SiGe (P3m1)
functional: PET-OMAD-S (machine-learned potential)
volume: 21.3 Å³ per atom

TaNbO$_5$ (Pmc2$_1$, #26)
functional: DFT-r2SCAN
volume: 12.4 Å³ per atom

thorium orthosilicate (I4$_1$/amd, #141)
functional: DFT-PBEsol
volume: 13.4 Å³ per atom
experimental value: volume 13.45 Å³/atom (diffraction)

C54 titanium digermanide
functional: DFT-PBE
volume: 16.1 Å³ per atom
experimental value: volume 15.97 Å³/atom (diffraction)